Compound  Symmetry  System  lab value  Method  Remark  Calculated energy band gap [eV]
CaMg2Bi2  P-3m1  -  -  GW (G0W0 from PBE)  -  1.1
Ni$_{3}$Sn$_{4}$  C2/m  +0.5% (001) biaxial strain  unstrained Ni3Sn4 (C2/m): band gap = 0 eV (metallic, no gap)  DFT (PBE)  -  0.0
FeSi-type RuSi  P213  -  band gap = 0.26 eV (electrical transport)  PBE0  doubtful: the step to a band edge, which was taken from another method's bands, may not hold here  1.4
W$_{4}$S$_{3}$Se$_{4}$Te  Cm  -  -  r2SCAN+rVV10  -  1.0